Mn3Fe3Si2 [P-6m2, #187] by LDA (remark: doubtful) => E_f -0.30 eV atom⁻¹
Ba3GeSe4 [Pm-3m, #221] by MACE-MPA-0 (machine-learned potential) (remark: without LO-TO splitting) => highest Γ-point phonon frequency 131 cm-1
ZrSn3C4 [P-43m, #215] by PBEsol => theoretical energy gap 1.67 eV
alpha-Cs3Sb2Cl9 [P321, #150], -2.25% equibiaxial strain in (11-20), other strain components zero by PBE0@PBE => theoretical minimum direct band gap 3.732 eV; vs experiment: unstrained Cs3Sb2Cl9 (orthorhombic beta phase, Pnma): optical gap = 2.86 eV (UV-vis absorption)